Simulation summary

cubic Hf20Zr6CoC27 (Fm-3m) | r2SCAN | mean atomic volume 12.5 Å3/atom
LaTiVO6 (P-1) | r²SCAN+rVV10 | mean atomic volume 12.7 Å3/atom
monoclinic ordered Ba0.5Sr0.5HfN2 (P21) | r2SCAN | mean atomic volume 19.8 Å3/atom
orthorhombic CsPO3 (Pbcm) | r²SCAN0 | mean atomic volume 20.6 Å3/atom
tetragonal YB4 (P4/mbm) | r2SCAN | mean atomic volume 10.1 Å3/atom; vs observed: volume = 10.16 Å³/atom (diffraction)
ZrAg4As3 (Cmcm) | r²SCAN+rVV10 | mean atomic volume 18.3 Å3/atom
Al2(P2O6)(O2) (P-1) | r2SCAN | mean atomic volume 14.2 Å3/atom; vs observed: Al2(P2O6)(O2) (P3121): volume = 12.86 Å³/atom (diffraction)
tetragonal BeGe2P2 (P-4) | r²SCAN+rVV10 | mean atomic volume 18.4 Å3/atom